Simulation summary

With HSE06, we obtain for the (110) surface plane of MgZrZn$_2$ (No. 225) (20.7 Å thick film) a WF of 4.3 eV. Calculations on the (101) surface plane of Sc$_3$Pt$_2$In (No. 123) (6.3 Å thick film) with HISS yield a WF of 3.9 eV. Calculations on a (001) film of Ba3Au2Ge4 (about 9 Å thick (on the ordered crystal's own axes), with Sr for the outermost Ba) with PBEsol yield a WF of 3.6 eV. With r2SCAN, we obtain for the (100) surface plane of SrFeCoSi$_2$ (No. 119) (5.9 Å thick film) (remark: doubtful) a WF of 3.5 eV. Calculations on the (11$\bar{2}$0) surface plane of CoPt$_3$ (No. 166) (6.8 Å thick film) with r2SCAN yield a WF of 4.9 eV. Calculations on a (110) thin film of HfCu$_2$In (thickness ≈ 9 Å, Ni substituted for the outermost Cu) with HISS yield a WF of 4.2 eV. Calculations on the (110) surface of LaYAu4 (P4/mmm) (10.6 Å film) with PBEsol yield a WF of 3.4 eV. With PBEsol, we obtain for the (110) surface plane of Mg$_4$Cu$_5$Zn (No. 123) (6.5 Å thick film) a WF of 4.1 eV. With HSE06, we obtain for the (110) surface plane of Ni$_2$AgAl$_3$ (No. 123) (6.1 Å thick film) (remark: doubtful) a WF of 4.7 eV. With AM05, we obtain for the (110) surface plane of MgY$_2$Au (No. 123) (5.2 Å thick film) a WF of 2.7 eV. With HSE06, we obtain for a (10$\bar{1}$0) thin film of Ta$_2$W$_9$Mo (~8 Å slab cut parallel to {211} of the cubic parent structure, with Nb occupying the outermost W sites) a WF of 3.6 eV. Calculations on the (001) surface plane of TaV$_2$N (No. 12) (11.2 Å thick film) with HSE06 (remark: doubtful: this k-mesh is coarse for a metal) yield a WF of 3.7 eV. As measured, Fe (Im-3m) has a work function of 4.67 eV ((001) face). With r2SCAN, we obtain for the (001) surface of A15 Fe (Pm-3n) (7.2 Å film) a WF of 3.8 eV. Calculations on the (100) surface of ScCo2BSi (I4mm) (7.2 Å film) with PBEsol yield a WF of 4.4 eV. With TM, we obtain for the (100) surface plane of ScHf$_2$Si$_2$ (No. 127) (7.0 Å thick film) a WF of 3.7 eV. Calculations on the (100) surface plane of Nb$_8$Mn (No. 139) (14.5 Å thick film) with r2SCAN yield a WF of 3.7 eV. Calculations on the (100) surface plane of BaCaGe (No. 62) (17.0 Å thick film) with SOGGA yield a WF of 3.5 eV. With LDA+SOC, we obtain for a 2D sheet of RhTeBr (No. 156) (4-layer slab) (remark: doubtful) a WF of 4.2 eV. With PBEsol, we obtain for the (110) surface plane of Rh$_3$CoGa$_4$ (No. 123) (10.5 Å thick film) a WF of 4.9 eV. Calculations on the (10$\bar{1}$0) surface plane of YScPt (No. 189) (18.3 Å thick film) with rev-vdW-DF2 yield a WF of 3.0 eV. With r2SCAN, we obtain for the (100) surface plane of Co$_2$PtPd (No. 129) (6.6 Å thick film) a WF of 4.7 eV. With PBEsol, we obtain for the (001) surface of YPdAl (Pnma) (3.8 Å film) a WF of 2.9 eV. Calculations on the (100) surface plane of CrGeO$_4$ (No. 109) (9.3 Å thick film) with PBEsol yield a WF of 5.9 eV. Calculations on the (110) surface plane of FeRh$_2$Al$_3$ (No. 123) (8.3 Å thick film) with HSE06 (remark: doubtful) yield a WF of 4.7 eV.